Computed values

Compound & Space group & Case & Method & Remark & Result & lab value \\
\hline
Au3AsTe4 & I-42m & +1.5% (001) biaxial strain & PET-OMAD-S (machine-learned potential) & without LO-TO splitting & highest optical phonon frequency at Γ 177 cm⁻¹ & - \\
PbSnSSe & Cm & - & DFT-LDA & - & calculated smallest valence-to-conduction band gap at the same k-point 0.557 eV & - \\
chalcopyrite AuInS2 & - & - & DFT (PBEsol) & - & volume 24 Å³/atom & - \\
NaCa2CsCl6 & R3 & using the NaSr2CsCl6 cell parameters & HSE06 hybrid DFT & - & calculated Eg 6.3 eV & - \\
Fe4Co5 & I4/mmm & - & EAM (force field) & - & volume 11 Å³/atom & - \\
NbB2 & I41/amd & - & vdW-DF3-opt2 & - & E_f -0.7 eV per atom & NbB2 (P6/mmm): formation enthalpy -180 kJ/mol (give or take 0.016, one of five measurements, from −0.60 to −0.85 eV, at 298 K) \\
CdZn2SeTeS & Cm & - & DFT (PBEsol) & - & lowest zone-center optical phonon frequency (negative if imaginary) 27.19 cm⁻¹ & - \\
CoAg3Zn4 & P4/mmm & - & SevenNet-l3i5 (machine-learned potential) & - & second-order elastic constant C44 15.66 GPa; Poisson's ratio (Hill) 0.427; polycrystalline longitudinal sound velocity 3.772 km/s; speed of sound (shear waves, polycrystal) 1.350 km/s; Debye temperature derived from elastic moduli 183.8 K & - \\
monoclinic CaGe2O5 & - & +2% biaxial strain parallel to (001), zero out-of-plane strain & DFT (PBEsol) & without LO-TO splitting & highest optical phonon frequency at Γ 812 cm⁻¹ & - \\
CdMg2S2O & Cm & - & r2SCAN meta-GGA & - & avg. distance from O to its 4 NNs 2.103 angstrom; avg. distance from S to its 4 NNs 2.467 angstrom & - \\
CaZnMo2O8 & I-4 & - & r2SCAN meta-GGA & - & E_f -2.3 eV per atom & - \\
KTaO3 & Pm-3m & +2% uniaxial strain along [111] & DFT-LDA & - & elastic strain energy 3.784 meV/atom; tension-positive uniaxial stress 5.166 GPa & - \\
NbIrP & P-62m & - & r2SCAN meta-GGA & - & electron-phonon resistivity at 300 K 206 μΩ cm & - \\
CClF3 & Cmc21 & at a pressure of 2 GPa & DD-r²SCANH & - & calculated smallest valence-to-conduction band gap at the same k-point 12.03 eV & - \\
CaMgLa2 & Fm-3m & - & HSE06 hybrid DFT & - & bulk elastic modulus 28 GPa & - \\
Sc3As2S & Immm & at a pressure of 10 GPa & DFT (PBEsol) & - & electronic DOS in a window of about ±0.2 eV centered on the Fermi energy 0.269 states/eV per atom & - \\